We ran PBEsol on Bi3Sr(111) surface (space group Pm-3m) (11.5 Å film) and found that its surface energy γ is 0.47 J/m².
When α-chromium metal(111) surface (7.3 Å film) is calculated with r2SCAN+rVV10, the surface energy γ is 4.09 J/m². When Cr (bcc, Im-3m) is measured, the mean surface energy is 2.32 J/m² (value for 0 K).
When a neutral interstitial lithium atom (Li_i) in alpha-cristobalite-like carbon dioxide (space group P41212) (24-atom cell, O-rich) is calculated with SevenNet-0 (machine-learned potential), the formation energy E_f is -3.22 eV.
We ran SevenNet-0 (machine-learned potential) on α-quartz germania (space group P3221) and found that its cell volume per atom is 14.3 A^3/atom. When GeO2 (P3221) is measured, the volume is 13.54 Å³/atom (298 K, diffraction).
We ran r2SCAN+D3(BJ) on antimony incorporated on the sulfur sublattice (Sb_S) (site 1 of 2) in ordered InSe0.5S0.5 (space group R3m) (1 in 8) and found that its lattice constant a is 4.003 Å, its c-axis length is 49.24 Å, its ⟨d⟩ from the doped site to its 3 NNs is 2.737 Å and its ΔV_atom/V_atom is 1.976 %.
When ordered In0.4Ga0.6As(11-20) surface (space group R3m) (6.2 Å film) is calculated with PBE (remark: doubtful: it includes the strain energy of another functional's geometry), the surface energy γ is 0.49 J/m².
We ran PBE on the neutral zirconium vacancy (V_Zr) in ordered Hf0.5Zr0.5O2 (space group I41/a) (24-atom cell, from the pure elements) (remark: doubtful) and found that its formation energy E_f is 16.28 eV.
When ordered Ge0.5Si0.5O2(100) surface (space group Pmn21) (4.2 Å film) is calculated with PBE, the valence band maximum below the vacuum level is 6.95 eV.
When ZnCo(10-10) surface (space group P63/mmc) (4.5 Å film) is calculated with PBE, the work function φ is 4.55 eV.
We ran PET-OMAD-S+D3(BJ) (machine-learned potential) on 1T-tin(IV) selenide (remark: doubtful: it relaxed to a cell whose proportions differ from the given one's by over 8%) and found that its maximum phonon frequency at Γ (simulation cell) is 231.9 cm⁻¹.
When zinc-blende aluminum arsenide (space group F-43m) is calculated with HSE06@PBE, the calculated E_gap is 2.14 eV. Experiment gives it a band gap of 2.17 eV (300 K, indirect).
We ran PBE on the neutral indium vacancy (V_In) in AlInCdO4 (space group R3m) (28-atom cell, from the pure elements) and found that its formation energy E_f is 8.01 eV.
We ran PET-OMat-S (machine-learned potential) on InBAsBi(11-20) surface (space group R3m) (6.2 Å film) and found that its surface energy γ is 0.40 J/m².
We ran PBE on In4Ni(110) surface (space group Ccce) (10.9 Å film) and found that its density of states N(E) averaged over approximately E_F ± 0.2 eV is 0.538 states/eV per atom.
When gallium incorporated on the germanium sublattice (Ga_Ge) in GeSb2Se2Te2 (space group R3m) (1 in 4) is calculated with rev-vdW-DF2, the lattice constant a is 4.159 Å, the c-axis length is 39.81 Å, the ⟨d⟩ from the doped site to its 6 NNs is 2.972 Å and the ΔV_atom/V_atom is -0.330 %.
When wurtzite cadmium selenide(10-10) surface (14.9 Å film) is calculated with PBEsol+D3(BJ), the electron affinity (EA) is 4.67 eV. When CdSe (hexagonal, P63mc) is measured, the electron affinity is 4.95 eV.
We ran PBE+U on scandium incorporated on the titanium sublattice (Sc_Ti) in TiSiN2O (space group P21) (16.7% Sc) and found that its calculated largest spacing between adjacent energy levels near the Fermi level is 2.520 eV and its calculated energy gap between occupied and unoccupied states is 0.000 eV.
When Al2CS (space group R3m) is calculated with PBE, the elastic modulus C33 is 145.3 GPa and the elastic modulus C44 is 42.30 GPa.
We ran PBEsol on NiPdSi2(110) surface (space group P21/m) (8.6 Å film) and found that its average nearest-neighbor distance is 2.264 Å, its film thickness (nucleus to nucleus) is 7.581 Å and its smallest interatomic separation is 2.172 Å.
We ran r²SCAN on B2 FeCo(110) surface (space group Pm-3m) (5.9 Å film) and found that its density of states N(E) averaged over approximately E_F ± 0.2 eV is 0.551 states/eV per atom and its largest single-site spin moment (m_max) is 3.102 Bohr magnetons.
When GaBN2(11-20) surface (space group P3m1) (4.3 Å film) is calculated with r²SCAN, the electron affinity (EA) is 3.51 eV.
We ran PBEsol on GeSc2SeTe3 (space group Imm2) and found that its ΔE_f is -0.89 eV atom⁻¹.
We ran PBEsol on a neutral O interstitial in Ge3Si2C3 (space group P3m1) (32-atom cell, from the pure elements) (remark: doubtful: it includes the strain energy of another functional's geometry) and found that its formation energy E_f is -1.93 eV.
When neutral arsenic on the indium site (As_In) in Ga5InP5As (space group P3m1) (48-atom cell) is calculated with PBE, the calculated largest spacing between adjacent energy levels near the Fermi level is 0.305 eV and the calculated energy gap between occupied and unoccupied states is 0.305 eV.
We ran PBE on Ta6CN5 (space group Amm2) and found that its lattice constant a is 5.847 Å, its b-axis length is 9.135 Å, its c-axis length is 5.227 Å, its density ρ is 13.89 g/cm3, its average nearest-neighbor distance is 2.091 Å and its smallest interatomic separation is 2.047 Å.
When Si2CGe (space group Pmn21) is calculated with PET-OMat-S (machine-learned potential), the cell volume per atom is 15.1 A^3/atom.
We ran PBEsol on Sn2CuAu(10-10) surface (space group P-3m1) (3.7 Å film) and found that its density of states N(E) averaged over approximately E_F ± 0.2 eV is 0.530 states/eV per atom.
When the (001) surface of karrooite (MgTi2O5) (space group Cmcm) (5.1 Å film) is calculated with PBE, the valence band maximum below the vacuum level is 6.03 eV.
We ran optB88-vdW on a two-dimensional crystal of 3R-tungsten disulphide (space group R3m) (1 layer) and found that its energy of cleavage is 0.45 J/m².
When the (11-20) surface of InTiAs2 (space group P3m1) (6.3 Å film) is calculated with PBE, the largest single-site spin moment (m_max) is 0.408 Bohr magnetons.
We ran LDA on silicon incorporated on the arsenic sublattice (Si_As) in B3As2Sb (space group Imm2) (1 in 10) and found that its lattice constant a is 3.450 Å, its b-axis length is 10.37 Å, its c-axis length is 4.907 Å, its ⟨d⟩ from the doped site to its 4 NNs is 2.038 Å and its ΔV_atom/V_atom is -0.514 %.
When the (11-20) surface of Zn2STe (space group P3m1) (8.1 Å film) is calculated with PBE, the valence band maximum below the vacuum level is 5.45 eV.